Zr2Fe12P7 (P-6): calculated and measured properties

### Lattice constant a
| source | value | notes |
|---|---|---|
| experiment | 9 Å | hP21 |
| DFT-PBE | 8.85 Å | calculated |

### Volume
| source | value | notes |
|---|---|---|
| experiment | 12.00 Å³/atom | diffraction |
| DFT-r2SCAN | 11.73 Å³/atom | calculated |
| DFT-PBE | 11.59 Å³/atom | calculated |

### Lattice constant c
| source | value | notes |
|---|---|---|
| experiment | 3.592 Å | diffraction |
| DFT-PBE | 3.589 Å | calculated |